Computed values

Calculations on RhNi3Se8 (P-3m1) with r2SCAN+D3(BJ) yield a DOS within ~0.4 eV of EF of 0.359 states/eV per atom.
Calculations on ScPd6Sb (P4/mmm) with SOGGA yield a DOS within ~0.4 eV of EF of 0.415 states/eV per atom.
Calculations on Rb2PdO2 (rubidium palladium oxide) (Cmc2_1, no. 36) with GGA-PBEsol yield a calculated bandgap energy of 1.19 eV.
With DFT-LDA, we obtain for the (010) surface of Bi2InS4I (C2/m) (9.8 Å film) (remark: doubtful: it includes the strain energy of another functional's geometry) a surface energy σ of 0.58 J/m^2.
Calculations on Sb substituting for Te (site 3 of 5) in triclinic IrTe2 (P-1) (1 in 30) with GGA-PBEsol yield a substitutional energy of 0.24 eV.
With r2SCAN meta-GGA, we obtain for As_Si (site 2 of 3) in MoNi2Si3 (molybdenum nickel silicide) (R3m, no. 160) (1 of 12 replaced) a substitutional energy of 0.74 eV.
Calculations on the (10-10) surface of alpha-UO3 (P-3m1) (9.8 Å film) with HSE06 hybrid DFT yield a VBM depth below vacuum of 8.26 eV.
Calculations on Sc2PN (P4/mmm) with WC yield a DOS within ~0.4 eV of EF of 0.100 states/eV per atom.
Calculations on Y2NiGe2 (yttrium nickel germanide) (C2/m, no. 12) with r2SCAN meta-GGA (remark: doubtful: it includes the strain energy of another functional's geometry) yield a ΔEf of -0.90 eV/atom.
Calculations on the (110) face of intermetallic Ba3SrCa2 (P4/mmm, no. 123) (9.9 Å thick film) with WC yield a workfunction of 1.07 eV.
Calculations on the (100) face of Sr4Sb2N (I4/mmm, no. 139) (5.0 Å thick film) with HSE06 hybrid DFT (remark: doubtful) yield a DOS within ~0.2 eV of EF of 0.692 states/eV per atom.
Calculations on He_i^× in Ba5LaO6 (barium lanthanum oxide) (C2/m, no. 12) (vs. pure elements, 36 atoms/cell) with HSE06 hybrid DFT (remark: doubtful: it includes the strain energy of another functional's geometry) yield an E_f of 1.02 eV.
With r2SCAN+D3(BJ), we obtain for Re_Si in rutile-type silicon dioxide (1 of 16 replaced) a net magnetic moment of the simulation cell (spin only) of 1 μB and a largest atomic spin magnetic moment of 0.530 μB.
With BEEF-vdW, we obtain for a neutral B vacancy (next to 4 P) in AlB2P2As (P21) (48-atom cell) a calculated widest band gap in the vicinity of the Fermi level of 0.456 eV and a calculated energy of the lowest unoccupied state relative to the highest occupied state of 0.000 eV.
With HSE06 hybrid DFT, we obtain for V_Se^× in Cd2GeSe4 (I-42m, no. 121) (35-atom supercell) an average outward breathing displacement of the defect's nearest neighbours of -0.074 Å and a displacement d_max of the most displaced host atom of 0.706 Å.
With r2SCAN+D3(BJ), we obtain for a free-standing 2D crystal of AuHS (Aem2, no. 39) (2-layer-thick film) a cleavage energy Ecl of 0.40 J/m^2.
With r2SCAN meta-GGA, we obtain for Ge2PtS2Te2 (C2/m, no. 12) a calculated bandgap energy of 0.43 eV.
With GGA-PBEsol, we obtain for intermetallic BaPtAl2 (Cmcm, no. 63) a ΘD (elastic) of 239.8 K.
With HSE06 hybrid DFT, we obtain for In_Gd^× in gadolinium indate (Pnma, no. 62) (40-atom supercell) a calculated widest band gap in the vicinity of the Fermi level of 3.647 eV, a calculated energy of the lowest unoccupied state relative to the highest occupied state of 3.647 eV, a net magnetic moment of the simulation cell (spin only) of 49 μB and a largest atomic spin magnetic moment of 6.932 μB.
Calculations on the (10-11) face of intermetallic RhPd4 (R-3m, no. 166) (9.4 Å thick film) with HSE06 hybrid DFT yield a DOS within ~0.2 eV of EF of 1.029 states/eV per atom.
Calculations on titanium orthosilicate (P6_3mc, no. 186) with LAK (remark: doubtful: it includes the strain energy of another functional's geometry) yield a ΔEf of -3.14 eV/atom.
Calculations on Ba3In2As3P (Cm) with DFT-LDA yield a DOS within ~0.4 eV of EF of 0.113 states/eV per atom.
With DFT-LDA, we obtain for a sheet of MnPt3O8 (R-3m) (1 layer) (remark: not the ground state) a largest atomic spin magnetic moment of 2.524 μB.
With r2SCAN+SOC, we obtain for Pb substituting for Ag in Pt3Ag (I4/mmm) (20% Pb) a DOS within ~0.4 eV of EF of 0.952 states/eV per atom.
Calculations on TiSi2-type RuAl2 with GGA-PBEsol (remark: doubtful: the gap is so narrow that the bands may be crossed or inverted) yield a calculated bandgap energy of 0.08 eV. As measured, it has a band gap of 0.3 eV (polycrystal, 95% dense, Arrhenius fit of resistivity above 500 K).
With mTASK, we obtain for Zr_Hf^× in Hf3Zr3TiN8 (hafnium zirconium titanium nitride) (R-3m, no. 166) (30-atom supercell) a DOS within ~0.4 eV of EF of 0.198 states/eV per atom.
With GGA-PBEsol, we obtain for the (100) surface of AgCu2PSe4 (I-42m) (11.4 Å film) an electron affinity (EA) of 4.39 eV.
Calculations on Zn_Si in HfCu2Si2 (hafnium copper silicide) (I4/mmm, no. 139) (1 of 10 replaced) with r2SCAN meta-GGA yield a substitutional energy of -0.12 eV.
Calculations on the (110) face of Pd8Te (palladium telluride) (I4/mmm, no. 139) (11.7 Å thick film) with HSE06 hybrid DFT yield a calculated bandgap energy of 0.00 eV.
Calculations on a free-standing 2D crystal of Ta7Se12 (tantalum selenide) (C2/m, no. 12) (1-layer-thick film) with rVV10 yield a DOS within ~0.2 eV of EF of 0.520 states/eV per atom.
With GGA-PBEsol, we obtain for ordered In0.5Al0.5Se (P-1, no. 2) a volume per atom of 25.9 Å3/atom.
With vdW-DF-cx, we obtain for Ir_Te^× in IrAsTe (Pmn2_1, no. 31) (24-atom supercell) (remark: doubtful: the moment doesn't fit the electron count, so bands are partly filled on this k-mesh) a net magnetic moment of the simulation cell (spin only) of 0.671 μB and a largest atomic spin magnetic moment of 0.242 μB.